Calculated properties

## HfAuN [Pmmn], (1 0 0) face, 9.2-Å-thick slab
r2SCAN results
D(E) averaged from about 0.2 eV below to about 0.2 eV above E_F: 0.206 states/eV per atom

## NbRhAs2 [Pnma], (0 0 1) face, 12.7-Å-thick slab
mBEEF results
D(E) averaged from about 0.2 eV below to about 0.2 eV above E_F: 0.577 states/eV per atom

## ZrTa3Ga2 [Fmm2]
HSE06 results
D(E) averaged from about 0.2 eV below to about 0.2 eV above E_F: 0.415 states/eV per atom

## BaIr2B2 [I4/mmm], (101) surface, 3.7 Å film
r2SCAN results
remark: doubtful
D(E) averaged from about 0.2 eV below to about 0.2 eV above E_F: 0.524 states/eV per atom

## Co3PtNi2, thin (100)-oriented layer, ~11 Å thick, indexed on the ordered crystal's axes
HISS results
D(E) averaged from about 0.2 eV below to about 0.2 eV above E_F: 0.297 states/eV per atom
DOS spin polarization near E_F: -22.26 %
largest local magnetic moment (spin contribution): 2.233 μ_B

## Sc4GeS3, (100) film, about 8 Å thick, with In for the outermost Sc
PBEsol results
D(E) averaged from about 0.2 eV below to about 0.2 eV above E_F: 0.303 states/eV per atom

## NiI3 [R-3]
r2SCAN+D3(BJ) results
remark: doubtful: the cells may differ in a second way, such as a distortion that only some of them made, so their differences needn't come from the stated change
D(E) averaged from about 0.2 eV below to about 0.2 eV above E_F: 0.855 states/eV per atom

## MgAgBi [P4/nmm], (0 0 1) face, 6.9-Å-thick slab
r2SCAN results
D(E) averaged from about 0.2 eV below to about 0.2 eV above E_F: 0.216 states/eV per atom

## HfTa2NbN4 [P3m1], (11-20) face, 4.5-Å-thick slab
mBEEF results
D(E) averaged from about 0.2 eV below to about 0.2 eV above E_F: 0.582 states/eV per atom

## Ni2MnIn [Fm-3m]
PBEsol results
D(E) averaged from about 0.2 eV below to about 0.2 eV above E_F: 0.672 states/eV per atom
⟨v_F⟩: 4.646 10⁵ m/s
DOS spin polarization near E_F: -32.52 %
largest local magnetic moment (spin contribution): 3.463 μ_B
experiment: ordered moment = 3.7 μB (for Mn, 15 K, XMCD)

## EuCdSn [P63mc], (10-10) face, 4.2-Å-thick slab
HSE06 results
remark: doubtful
D(E) averaged from about 0.2 eV below to about 0.2 eV above E_F: 0.231 states/eV per atom

## CaY2Au3 [P4/mmm], (1 1 0) face, 10.1-Å-thick slab
HSE06 results
D(E) averaged from about 0.2 eV below to about 0.2 eV above E_F: 0.604 states/eV per atom

## ZrTiZnGa [I-4m2], (1 0 0) face, 8.3-Å-thick slab
r2SCAN+D3(BJ)-ATM results
D(E) averaged from about 0.2 eV below to about 0.2 eV above E_F: 0.978 states/eV per atom

## Pd6Ag2B [Fm-3m], (111) surface, 9.3 Å film
HSE06 results
D(E) averaged from about 0.2 eV below to about 0.2 eV above E_F: 0.202 states/eV per atom

## LaPtGa3 [I4mm]
r2SCAN+SOC results
D(E) averaged from about 0.2 eV below to about 0.2 eV above E_F: 0.426 states/eV per atom

## MgRh2Al [P4/mmm], (1 1 0) face, 10.6-Å-thick slab
r2SCAN+SOC results
D(E) averaged from about 0.2 eV below to about 0.2 eV above E_F: 0.363 states/eV per atom

## AgCu7, thin (100)-oriented layer, about 7 Å thick, with nickel in place of the outermost silver
HSE06 results
remark: doubtful
D(E) averaged from about 0.2 eV below to about 0.2 eV above E_F: 0.251 states/eV per atom

## L21 ScNi2Ga
WC results
D(E) averaged from about 0.2 eV below to about 0.2 eV above E_F: 0.602 states/eV per atom
⟨v_F⟩: 4.758 10⁵ m/s

## La3FeAu [C2/m], (0 1 0) face, 3.8-Å-thick slab
PBEsol results
D(E) averaged from about 0.2 eV below to about 0.2 eV above E_F: 0.956 states/eV per atom
largest local magnetic moment (spin contribution): 0.000 μ_B

## Cd2HgO3 [R-3m]
PBEsol results
D(E) averaged from about 0.2 eV below to about 0.2 eV above E_F: 0.141 states/eV per atom
G_VRH: 12.35 GPa
VRH-averaged elastic modulus E: 35.71 GPa
elastic stiffness constant C11: 131.5 GPa
elastic stiffness constant C12: 75.92 GPa
elastic stiffness constant C13: 94.13 GPa

## MnCoPtAl [F-43m], (1 1 0) face, 4.2-Å-thick slab
PBEsol results
D(E) averaged from about 0.2 eV below to about 0.2 eV above E_F: 0.711 states/eV per atom
largest local magnetic moment (spin contribution): 3.619 μ_B

## BaNiSn [P213], (0 0 1) face, 3.4-Å-thick slab
PBEsol results
remark: doubtful
D(E) averaged from about 0.2 eV below to about 0.2 eV above E_F: 1.148 states/eV per atom

## La4AgAl [P4/mmm], (1 1 0) face, 8.2-Å-thick slab
r2SCAN+rVV10 results
D(E) averaged from about 0.2 eV below to about 0.2 eV above E_F: 1.250 states/eV per atom

## Sc5IrNi4 [P4/mmm], (1 1 0) face, 6.6-Å-thick slab
vdW-DF2 results
remark: doubtful
D(E) averaged from about 0.2 eV below to about 0.2 eV above E_F: 0.754 states/eV per atom